DFT results

Calculations on TaNbCN [Cm, #8] (+2.4% axial strain along [100] at fixed cross-section) with optB88-vdW yield a computed electronic band gap of 0.0 eV.
With DFT (PBE), we obtain for Fe2Co2PtNi [Amm2] (+2% biaxial strain in the (001) plane) a maximum distance from Pt to its first-shell neighbors of 2.945 Å and an ε⊥ (normal to the (001) plane) of -2.988 %.
With DFT-LDA, we obtain for CuZnO2 [P3m1] an E_f of -1.1 eV per atom.
Calculations on MnFeNi6 [Cmmm] (+1.5% biaxial strain in the (001) plane) with DFT (PBEsol) yield a maximum distance from Mn to its first-shell neighbors of 2.528 Å and an ε⊥ (normal to the (001) plane) of -1.702 %.
Calculations on VFeP2S6 [C2, #5] (under an applied pressure of 3 GPa) with r2SCAN meta-GGA yield a maximum site-projected spin moment of 3.224 Bohr magnetons.
With DFT (PBE), we obtain for RuRhNi2Al4 [R-3m] a DOS within ~0.2 eV of EF of 0.544 states/eV per atom.
Calculations on Ga2Te5 (digallium pentatelluride) [I4/m, #87] with PET-OMat-S (machine-learned potential) yield an average volume per atom of 34 Å³/atom.
Calculations on Sn2SiGeSe8 [Pmmm, #47] with r2SCAN meta-GGA yield an average volume per atom of 25 Å³/atom.
Calculations on TaC [R3m] with PET-OMat-S (machine-learned potential) yield an E_f of 0.2 eV per atom. When TaC (NaCl type, Fm-3m) is measured, the formation enthalpy is -34.2 kcal/mol (298 K).
With DFT (PBE), we obtain for Ce2CoZrO6 [Fm-3m, #225] a length of lattice vector a of 7.956 Å, a ρ of 6.943 g/cc and a mean NN distance of 2.116 Å.
With AM05, we obtain for Hf5Ge3 [P6_3/mcm, #193] a DOS within ~0.4 eV of EF of 0.493 states/eV per atom.
With TPSS, we obtain for NaAlSTe [Pmm2, #25] (remark: doubtful: it includes the strain energy of another functional's geometry) an E_f of -0.9 eV per atom.
With DFT (PBE), we obtain for B2 LaMg [Pm-3m] a computed electronic band gap of 0.0 eV. When it is measured, the band gap is 0 eV (a metal, no gap).
With PET-MAD-S 1.6 (machine-learned potential), we obtain for Sc3B5As8 [Pm] an average volume per atom of 18 Å³/atom.
With r2SCAN meta-GGA, we obtain for CdTe [I-4m2] (on the lattice of HgTe) (remark: doubtful) a DOS within ~0.2 eV of EF of 0.326 states/eV per atom.
With DFT (PBEsol), we obtain for WMo5N6 [C2/m] (+1% uniaxial strain along [001]) a length of lattice vector a of 14.66 Å, a b lattice parameter of 2.823 Å, a lattice parameter c of 5.722 Å, a ρ of 10.48 g/cc, a mean NN distance of 2.161 Å and a shortest W–neighbor distance in the first coordination shell of 2.157 Å.
With HSE06@PBE, we obtain for MgNb2O6 (magnesium metaniobate) [P4_2/mnm, #136] a computed electronic band gap of 4.1 eV. When MgNb2O6 (Pbcn) is measured, the optical gap is 4.2 eV (single crystal, 15 K, optical absorption edge).
With DFT (PBEsol), we obtain for CrN (chromium mononitride) [I4/mmm, #139] ((001) in-plane biaxial strain of +1.2%) a maximum site-projected spin moment of 2.123 Bohr magnetons. Experimentally, unstrained CrN (phase not stated) has an ordered moment of 2.4 μB (for Cr, 77 K).
With r2SCAN meta-GGA, we obtain for InGaP2 [P3m1] (-2.4% biaxial strain in the (0001) plane) (remark: without LO-TO splitting) a top zone-centre optical mode of 369 cm⁻¹. When unstrained InGaP2 (alloy, F-43m) is measured, the highest zone-centre phonon is 372 cm⁻¹ (infrared transmission).
With DFT (PBEsol), we obtain for LaYNb2O8 [C2] (+4.5% biaxial strain in the (010) plane) an average volume per atom of 14 Å³/atom.
Calculations on CuTaS3 [Pnma, #62] ((001) in-plane biaxial strain of +1.2%) with PW91 yield a conduction-band effective mass of 0.98 m_0.
With MS2, we obtain for IrNi3Si4 [Pm, #6] (remark: doubtful: it includes the strain energy of another functional's geometry) an E_f of -0.4 eV per atom.
Calculations on Ba4Cu2O3Se3 [Cm, #8] with DFT (PBE) yield an average distance from the Se site to its first coordination shell of 2.463 Å.
With HSE06 hybrid DFT, we obtain for MgBi2SnO6 [Cm] (remark: doubtful: the step to a band edge, which was taken from another method's bands, may not hold here) a computed lowest direct bandgap of 4.295 eV.
Calculations on La4PbSb2 [I-42d, #122] with DFT (PBE) yield an average volume per atom of 33 Å³/atom.
With PET-OMat-S+D3(BJ) (machine-learned potential), we obtain for chalcopyrite CuGaSe2 [I-42d] an average volume per atom of 22 Å³/atom. Measurements on it find a volume of 21.76 Å³/atom (293 K, diffraction).
Calculations on HfSiO4 (hafnium orthosilicate) [Cmmm, #65] ((100) in-plane biaxial strain of +1.2%) with r2SCAN meta-GGA yield a computed electronic band gap of 2.5 eV. When unstrained HfSiO4 (amorphous) is measured, the band gap is 6.0 eV.
With PET-OMat-S (machine-learned potential), we obtain for ZrCoSi4 [Amm2, #38] (remark: without LO-TO splitting) a top zone-centre optical mode of 422 cm⁻¹.
With DFT (PBE), we obtain for GaAlPSb [P3m1, #156] a computed lowest direct bandgap of 0.162 eV.
With DFT (PBEsol), we obtain for ScAlSi2O7 [C2, #5] ((100) in-plane biaxial strain of +1.5%) a computed lowest direct bandgap of 4.532 eV.
With PET-OMat-S (machine-learned potential), we obtain for Cr3PbP [P-421m] (remark: without LO-TO splitting) a top zone-centre optical mode of 441 cm⁻¹.
With DFT-LDA, we obtain for Mo3InS3 [P6_3/m, #176] an E_f of -0.6 eV per atom.